Calculations on Nb3Si5C8 (space group P3m1, No. 156) (under an applied pressure of 9 GPa) with optPBE-vdW yield a volume of 12 Å³/atom.
Calculations on Ge6Se5Te (space group C2/m, No. 12) (under an applied pressure of 2 GPa) with SevenNet-0 (machine-learned potential) yield a volume of 24 Å³/atom.
Calculations on C6H8Cl6Cu2N4 (space group P-1, No. 2) (ε_biax = -1.6% in the (001) plane) with PET-OMat-S+D3(BJ) (machine-learned potential) (remark: not the ground state) yield a volume of 12 Å³/atom. As measured, unstrained C6H8Cl6Cu2N4 (P-1) has a volume of 13.16 Å³/atom (293 K, diffraction).
Calculations on YSc2Hf3N6 (yttrium scandium hafnium nitride) (space group C2/m, No. 12) (ε_biax = +2% in the (010) plane) with PET-OMAD-S (machine-learned potential) yield a volume of 12 Å³/atom.
With HSE06, we obtain for Rb2InAsBr6 (space group R-3, No. 148) a volume of 37 Å³/atom.
Calculations on HfMnIrGe (space group F-43m) with PBEsol yield a volume of 14 Å³/atom.
With rSCAN, we obtain for δ-VN (under an applied pressure of 16 GPa) a volume of 8 Å³/atom. When VN (Fm-3m) at ambient pressure is measured, the volume is 8.79 Å³/atom (diffraction).
With PBEsol, we obtain for LaAlF6 (lanthanum aluminum fluoride) (space group Fm-3m, No. 225) (+1% [110] uniaxial strain) a volume of 18 Å³/atom.
With r²SCAN, we obtain for Ba6MgLi (space group I4/mmm) a volume of 55 Å³/atom.
Calculations on TiV3Sn2Ge2 (titanium vanadium tin germanide) (space group P3m1, No. 156) with PET-OMat-S (machine-learned potential) yield a volume of 18 Å³/atom.
With LDA, we obtain for Cs2SiH6 (space group Fm-3m, No. 225) (+2% [001] uniaxial strain) a volume of 15 Å³/atom.
With PBEsol, we obtain for MoSn4C5 (space group P3m1) a volume of 15 Å³/atom.
With PBEsol, we obtain for intermetallic MoOs3 (space group Pmmn, No. 59) a volume of 14 Å³/atom.
With r²SCAN, we obtain for Pb3SnSe2Te2 (space group P4/mmm, No. 123) a volume of 32 Å³/atom.
Calculations on CaSnSeO6 (space group P312, No. 149) with HSE06 yield a volume of 13 Å³/atom.
With MACE-MPA-0 (machine-learned potential), we obtain for MgNi2O3 (magnesium nickel oxide) (space group Immm, No. 71) (remark: not the ground state) a volume of 10 Å³/atom.
Calculations on CaCuAs (calcium copper arsenide) (space group I4_1md, No. 109) with r²SCAN yield a volume of 20 Å³/atom.
Calculations on SrPtO3 (space group Imma) with PBEsol yield a volume of 12 Å³/atom.
Calculations on intermetallic CoNiAg6 (space group Cmmm, No. 65) with PBEsol yield a volume of 15 Å³/atom.
With PBEsol, we obtain for SiGe2N4 (space group P2_1/m, No. 11) a volume of 12 Å³/atom.
With r²SCAN, we obtain for MgGd3O (space group R-3m) a volume of 23 Å³/atom.
Calculations on intermetallic Au4Sn (space group I4/m, No. 87) with BEEF-vdW yield a volume of 20 Å³/atom.
With r²SCAN, we obtain for intermetallic AgCu2 (space group Cmcm, No. 63) a volume of 13 Å³/atom.
With HSE06, we obtain for intermetallic WRhPtPd (space group P4mm, No. 99) a volume of 15 Å³/atom.